Simulation summary

With GGA-PBE, we obtain for cubic MnCo in Pm-3m, cubic a site magnetic moment (max.) of 2.77 μB, a magnetisation μ0M of 2.02 T, a Fermi-level spin polarization magnitude of 83 % and an energy by which FM order is favored over the best competing order of 128 meV per magnetic atom.
Calculations on monoclinic BaLaMgRuO6 in Pc, monoclinic with r²SCAN yield a site magnetic moment (max.) of 1.53 μB, a magnetisation μ0M of 0.00 T and an energy by which FM order is favored over the best competing order of -31 meV per magnetic atom.
Calculations on Sr2NiCoO6 in I4/mmm with r2SCAN+U yield a site magnetic moment (max.) of 2.35 μB, a magnetisation μ0M of 0.33 T, a Fermi-level spin polarization magnitude of 42 % and an energy by which FM order is favored over the best competing order of 77 meV per magnetic atom.
Calculations on tetragonal LaPuSn in I4/mmm, tetragonal with GGA-PBE yield a site magnetic moment (max.) of 5.48 μB, a magnetisation μ0M of 0.77 T, a Fermi-level spin polarization magnitude of 56 % and an energy by which FM order is favored over the best competing order of 4 meV per magnetic atom.
With GGA-PBE, we obtain for orthorhombic CoBeP in Pnma, orthorhombic a site magnetic moment (max.) of 0.11 μB, a magnetisation μ0M of 0.04 T, a Fermi-level spin polarization magnitude of 7 % and an energy by which FM order is favored over the best competing order of 1 meV per magnetic atom.
Calculations on rhombohedral VO in R-3m, rhombohedral with r2SCAN+U yield a site magnetic moment (max.) of 2.18 μB, a magnetisation μ0M of 0.00 T and an energy by which FM order is favored over the best competing order of -382 meV per magnetic atom.
Calculations on tetragonal CrB with r²SCAN yield a site magnetic moment (max.) of 0.45 μB, a magnetisation μ0M of 0.00 T, a Fermi-level spin polarization magnitude of 0.0 % and an energy by which FM order is favored over the best competing order of -2 meV per magnetic atom.
With r²SCAN, we obtain for rhombohedral Eu2HBr4 in R-3m, rhombohedral a site magnetic moment (max.) of 6.94 μB, a magnetisation μ0M of 0.81 T and an energy by which FM order is favored over the best competing order of 2 meV per magnetic atom.
With r2SCAN+U, we obtain for tetragonal Cs2CaCrF6 in P4/mmm, tetragonal a site magnetic moment (max.) of 3.19 μB, a magnetisation μ0M of 0.00 T and an energy by which FM order is favored over the best competing order of -14 meV per magnetic atom.
Calculations on monoclinic GdCu2I5 in C2/c, monoclinic with r2SCAN+rVV10 yield a site magnetic moment (max.) of 7.00 μB, a magnetisation μ0M of 0.30 T and an energy by which FM order is favored over the best competing order of 0.0 meV per magnetic atom.
In experiments on CrTe (P63/mmc), the ordered moment is 2.45 μB (NiAs type, for Cr) and the saturation magnetisation is 0.31 T (NiAs type, 293 K). Calculations on NiAs-type CrTe with GGA-PBE yield a site magnetic moment (max.) of 3.64 μB, a magnetisation μ0M of 0.97 T, a Fermi-level spin polarization magnitude of 37 % and an energy by which FM order is favored over the best competing order of 9 meV per magnetic atom.
With r²SCAN, we obtain for rhombohedral Gd7Lu2O3N7 in R3m, rhombohedral (remark: the magnetic order is undecided) a site magnetic moment (max.) of 6.91 μB, a magnetisation μ0M of 2.04 T and an energy by which FM order is favored over the best competing order of 0.0 meV per magnetic atom.
With r²SCAN, we obtain for orthorhombic YbMnB4 in Cmmm, orthorhombic a site magnetic moment (max.) of 2.04 μB, a magnetisation μ0M of 0.00 T, a Fermi-level spin polarization magnitude of 0.0 % and an energy by which FM order is favored over the best competing order of -72 meV per magnetic atom.
Calculations on tetragonal CoThN2 in P4/mmm, tetragonal with r²SCAN yield a site magnetic moment (max.) of 1.15 μB, a magnetisation μ0M of 0.00 T, a Fermi-level spin polarization magnitude of 0.0 % and an energy by which FM order is favored over the best competing order of -23 meV per magnetic atom.
Calculations on cubic MnNi2As in Fm-3m, cubic with r²SCAN yield a site magnetic moment (max.) of 3.76 μB, a magnetisation μ0M of 1.05 T, a Fermi-level spin polarization magnitude of 19 % and an energy by which FM order is favored over the best competing order of 62 meV per magnetic atom.
Calculations on Gd2ScSi2 in P4/mbm with r²SCAN yield a site magnetic moment (max.) of 7.20 μB, a magnetisation μ0M of 0.00 T, a Fermi-level spin polarization magnitude of 0.0 % and an energy by which FM order is favored over the best competing order of -13 meV per magnetic atom.
Calculations on Cs9Ni8O17 in C2/m with r²SCAN (remark: the magnetic order is undecided) yield a site magnetic moment (max.) of 0.92 μB, a magnetisation μ0M of 0.02 T and an energy by which FM order is favored over the best competing order of -1 meV per magnetic atom.
With r2SCAN+rVV10, we obtain for trigonal Ba2Ir in P-3m1, trigonal a site magnetic moment (max.) of 0.01 μB, a magnetisation μ0M of 0.01 T and a Fermi-level spin polarization magnitude of 1 %.
Calculations on filled skutterudite CeFe4Sb12 with r²SCAN yield a site magnetic moment (max.) of 1.18 μB, a magnetisation μ0M of 0.00 T and a Fermi-level spin polarization magnitude of 100 %.
Calculations on tetragonal LiMnSnS4 in P4122, tetragonal with r²SCAN yield a site magnetic moment (max.) of 3.64 μB, a magnetisation μ0M of 0.00 T and an energy by which FM order is favored over the best competing order of -25 meV per magnetic atom.
With r2SCAN+U, we obtain for rhombohedral MgV4O5 in R3m, rhombohedral a site magnetic moment (max.) of 2.18 μB and an energy by which FM order is favored over the best competing order of -393.1 meV per magnetic atom.
Calculations on orthorhombic Tl2CrCl4 in Cmce, orthorhombic with r2SCAN+rVV10 (remark: the magnetic order is undecided) yield a site magnetic moment (max.) of 3.43 μB, a magnetisation μ0M of 0.25 T and an energy by which FM order is favored over the best competing order of 0.0 meV per magnetic atom.
Calculations on orthorhombic TiCrB8 in Pmmm, orthorhombic with r²SCAN yield a site magnetic moment (max.) of 0.95 μB, a magnetisation μ0M of 0.00 T, a Fermi-level spin polarization magnitude of 0.0 % and an energy by which FM order is favored over the best competing order of -54.5 meV per magnetic atom.
With r²SCAN, we obtain for triclinic CoCrGe2O6(OH)2 in P1, triclinic a site magnetic moment (max.) of 2.33 μB, a magnetisation μ0M of 0.00 T and an energy by which FM order is favored over the best competing order of -1 meV per magnetic atom.
In the lab, Ca2FeMoO6 (B-site ordered monoclinic double perovskite, P21/c) shows a saturation moment per atom of 0.36 μB (ceramic, 5 K, SQUID magnetometry). In the lab, Ca2FeMoO6 (P21/c) shows an ordered moment of 4 μB (for Fe, neutron diffraction). Calculations on rhombohedral Ca2FeMoO6 in R3, rhombohedral with r²SCAN yield a site magnetic moment (max.) of 3.72 μB, a magnetisation μ0M of 0.40 T, a Fermi-level spin polarization magnitude of 100 % and an energy by which FM order is favored over the best competing order of 7 meV per magnetic atom.
With r2SCAN+U, we obtain for tetragonal LiNiO2 in I41/amd, tetragonal a site magnetic moment (max.) of 0.98 μB, a magnetisation μ0M of 0.00 T and an energy by which FM order is favored over the best competing order of -7 meV per magnetic atom.
Calculations on monoclinic KFeBO4 in P21/c, monoclinic with r2SCAN+U yield a site magnetic moment (max.) of 3.74 μB, a magnetisation μ0M of 0.00 T and an energy by which FM order is favored over the best competing order of -31 meV per magnetic atom.
With r2SCAN+U, we obtain for monoclinic Li2MnSiO4 in Pc, monoclinic a site magnetic moment (max.) of 4.05 μB, a magnetisation μ0M of 0.00 T and an energy by which FM order is favored over the best competing order of -4 meV per magnetic atom.
With r2SCAN+rVV10, we obtain for orthorhombic Gd2RuC2Br in Amm2, orthorhombic a site magnetic moment (max.) of 7.03 μB, a magnetisation μ0M of 1.50 T, a Fermi-level spin polarization magnitude of 0.0 % and an energy by which FM order is favored over the best competing order of 5 meV per magnetic atom.
With r2SCAN+U, we obtain for cubic NiAcO3 in Pm-3m, cubic a site magnetic moment (max.) of 1.23 μB, a magnetisation μ0M of 0.20 T, a Fermi-level spin polarization magnitude of 100 % and an energy by which FM order is favored over the best competing order of 99 meV per magnetic atom.
Calculations on Sc3Bi in Pm-3m with r²SCAN yield a site magnetic moment (max.) of 0.82 μB, a magnetisation μ0M of 0.42 T, a Fermi-level spin polarization magnitude of 44 % and an energy by which FM order is favored over the best competing order of 57 meV per magnetic atom.
With r2SCAN+rVV10, we obtain for infinite-layer SrCuO2 in P4/mmm a site magnetic moment (max.) of 0.46 μB, a magnetisation μ0M of 0.00 T and an energy by which FM order is favored over the best competing order of -29 meV per magnetic atom.